r2SCAN+rVV10 run on Ca4Te3Se [Cmmm] finished: volume = 30.4 Å³ per atom
r2SCAN meta-GGA run on Ti₆MnSn₂ [P6̄2m] finished: volume = 17.6 Å³ per atom
r2SCAN meta-GGA run on K₃Ba₂CeO₆ [C2/m] finished: volume = 19.5 Å³ per atom
r2SCAN+rVV10 run on C₉H₆CoN₈O₂ [C2] finished: volume = 10.4 Å³ per atom
r2SCAN meta-GGA run on YCuIn₄ [Cmcm] finished: volume = 22.5 Å³ per atom
r2SCAN+rVV10 run on C₂₄H₁₆Mo₃N₄O₉ [C2] finished: volume = 11.4 Å³ per atom
r2SCAN meta-GGA run on Li₅H₄F [R3̄m] finished: volume = 8.0 Å³ per atom
r2SCAN+rVV10 run on TlH₈Te₂ [C2/m] finished: volume = 18.8 Å³ per atom
r2SCAN meta-GGA run on Pt₂FeAl [Pmmn] finished: volume = 14.2 Å³ per atom
r2SCAN meta-GGA run on YCrB₄ [Pbam] finished: volume = 9.8 Å³ per atom; vs expt.: volume 9.87 Å³/atom (diffraction)
r2SCAN meta-GGA run on CaAgBiF6 [P42nm] finished: volume = 17.3 Å³ per atom
r2SCAN meta-GGA run on Na₄Ga₂S₅ [P2₁/c] finished: volume = 22.0 Å³ per atom
r2SCAN+U run on LiAgMoCl6 [P-31c] finished: volume = 22.8 Å³ per atom
r2SCAN+rVV10 run on Ag₄CuCl₈ [C2/m] finished: volume = 22.6 Å³ per atom
r2SCAN meta-GGA run on IrP₃O₉ [Cc] finished: volume = 12.1 Å³ per atom
r2SCAN meta-GGA run on CsCoIO₆ [P312] finished: volume = 16.4 Å³ per atom